Computed values

* Au3LiZn2 in P4/mmm: HSE06 theoretical bandgap 0.00 eV
* zinc blende GaN: DD-RSH-CAM theoretical bandgap 3.36 eV; vs expt.: band gap = 3.23 eV (zincblende, 298 K)
* Mg2Ga2S2Se3 in P-3m1: HSE06+D3 theoretical bandgap 1.66 eV
* LaYPt2 in Amm2: HISS theoretical bandgap 0.00 eV
* zircon-type LuPO4 in I4_1/amd, -3% [001] uniaxial strain: r²SCAN+D4 theoretical bandgap 7.11 eV; vs expt.: unstrained LuPO4 (I41/amd): optical gap = 8.6 eV (host exciton creation energy)
* TaZr2MoP4 in Pmm2: PBEsol theoretical bandgap 0.00 eV
* TaW3Mo4 in Pmmm, -1.5% biaxial strain in the (100) plane: PBEsol theoretical bandgap 0.00 eV
* CaLaPd in I4mm: HISS+SOC theoretical bandgap 0.00 eV